Calculated properties

r²SCAN+U run on hafnium vanadium oxide (HfV2O6) in P42/mnm finished: bulk modulus = 243 GPa
PBEsol run on rock-salt LaSb in Fm-3m finished: bulk modulus = 57 GPa [expt.: bulk modulus 71.5 GPa (powder, high-pressure X-ray diffraction)]